Computed values

tetragonal La2SrSe4 (I-42d, No. 122); DFT-HSE06; theoretical minimum direct energy gap: 2.65 eV; D_calc: 5.94 g/cm³; decomposition energy ΔEd (compound minus competing phases): -5 meV per atom
orthorhombic YSiH (Cmcm, No. 63), spin-orbit: if heavy; DFT-r2SCAN; r2SCAN electron-phonon resistivity at room temperature in the lowest-resistivity direction, including any SOC correction: 11.34 μΩ·cm; resistivity anisotropy ρ_max/ρ_min (r2SCAN, with any spin-orbit correction): 2.57; r2SCAN Ziman electron-phonon resistivity at 77 K, SOC-corrected where applicable: 2.18 μΩ·cm; d ln ρe-ph/dT at room temperature (r2SCAN, SOC-corrected where applicable): 0.435 % per K; Drude relaxation time at room temperature: 22.4 fs; r2SCAN plasma frequency: 3.48 eV
cubic CsRuC3N3 (Fm-3m, No. 225), (110)-oriented surface; r2SCAN+rVV10; E_vac − E_VBM: 5.69 eV
Na8Al4Ta3NbO20 (P21/m); DFT-r2SCAN; high-frequency dielectric constant ε∞: 3.65; frequency of the softest optical mode at the Brillouin-zone center: -18 cm^-1; highest optical phonon frequency for q → 0 including the nonanalytic term: 925 cm^-1
hexagonal Al12Ta5Ti3Hf8 (P6mm, No. 183); DFT-r2SCAN; D_calc: 9.41 g/cm³; decomposition energy ΔEd (compound minus competing phases): -3 meV per atom; crystal binding energy relative to isolated atoms: 5.72 eV/atom; D(EF): 0.42 per eV per atom
orthorhombic Rh2Mg2B (Cmmm, No. 65); DFT-r2SCAN; D_calc: 6.19 g/cm³; decomposition energy ΔEd (compound minus competing phases): -14 meV per atom; crystal binding energy relative to isolated atoms: 4.65 eV/atom; D(EF): 0.19 per eV per atom
tetragonal TaBO4 (I4_1/amd, No. 141); r2SCANh; total (electronic + ionic) dielectric constant: 13.8
AgIr3O8 (Cmmm), (310) surface; DFT-r2SCAN; vacuum work function: 6.59 eV
pilsenite (Bi4Te3) (R-3m); rev-vdW-DF2; V/N: 34.8 Å3/atom [experiment: volume = 34.22 Å³/atom (diffraction)]
orthorhombic Te2SO7 (Pmn2_1, No. 31); DFT-r2SCAN; compression modulus: 30 GPa
orthorhombic Mg5NaB10C2 (Amm2, No. 38); DFT-r2SCAN; V/N: 9.3 Å3/atom
orthorhombic Au3AgRb3 (Cmcm, No. 63); r2SCAN+rVV10; D_calc: 7.36 g/cm³; decomposition energy ΔEd (compound minus competing phases): 28 meV per atom; crystal binding energy relative to isolated atoms: 2.62 eV/atom; D(EF): 0.24 per eV per atom
tetragonal TaCu2LiS4 (P-42m, No. 111), temperature: 300; Boltzmann equation in PET-MAD, on a structure that the potential relaxed and DFT didn't; fractional contribution of the wave-like channel to κph at room temperature from the BTE using a machine-learning potential (MLP): 2.09 %; 4ph share of the total scattering rate of heat-carrying phonons at room temperature (phonon BTE with an ML potential): 14.3 %; cutoff MFP giving half of the total lattice thermal conductivity at room temperature by the BTE with a machine-learned force field: 77.1 nm; κ_lat (a axis, 300 K, MLIP-BTE): 6.54 W/(m·K); MLIP-BTE κl ∥ b at room temperature: 6.54 W/(m·K); κL,c(300 K) from MLIP + phonon BTE: 1.91 W/(m·K)
GeSiAs2 (R3m); TASK; theoretical difference between the minimum direct gap and the fundamental gap with the TASK functional: 0.96 eV
diamond (C), NSP calculation; DFT-r2SCAN; V/N: 5.6 Å3/atom [experiment: C (Fd-3m): volume = 5.67 Å³/atom (diffraction)]
rhombohedral Ni7Fe3Gd2 (R3m, No. 160); DFT-r2SCAN; maximum local magnetic moment: 7.16 Bohr magnetons; μ_0M_s: 0.18 T; magnitude of the spin polarisation P at the Fermi energy: 72 %; energy of the lowest non-ferromagnetic order relative to the ferromagnetic state: -29 meV per magnetic atom
As2O3 (P21); DD-RSH-CAM with spin-orbit coupling; theoretical DD-RSH-CAM minimum direct gap minus fundamental gap: 0.14 eV
rhombohedral ScBiTe3 (R3m, No. 160); r2SCAN+rVV10; D_calc: 6.53 g/cm³; decomposition energy ΔEd (compound minus competing phases): 24 meV per atom; crystal binding energy relative to isolated atoms: 3.66 eV/atom
triclinic Zn11SiSb9As (P1, No. 1), temperature: 600, bands: hse06, carriers: holes, doping: 19; r2SCAN's bands fitted to HSE06's (with spin-orbit coupling); bandgap of the input band structure (HSE06 with SOC): 0.42 eV
fluorite CeO2 (Fm-3m, No. 225), NSP calculation; HSE06+D3; theoretical energy band gap: 3.72 eV [experiment: CeO2 (Fm-3m): band gap = 3.2 eV (approximate value)]
monoclinic Ta2SnIn2O6 (C2/m, No. 12); r2SCAN+rVV10; magnetization M: 0.00 μB/atom
Li3Sc4Ni4Zn3Sb7 (Imm2); DFT-HSE06; V/N: 19.3 Å3/atom
tetragonal CuB4As3S2 (I-4m2, No. 119); DFT-r2SCAN; shear modulus of elasticity: 99 GPa; Young's modulus of elasticity: 237 GPa
rhombohedral Al3Ho (R-3m, No. 166); r2SCAN, for the best-conducting or the mean polarisation (remark: above a zero of ε1 at 1.20 eV that is too damped to count); first plasmon energy Ep (best-conducting or mean polarisation): 15.22 eV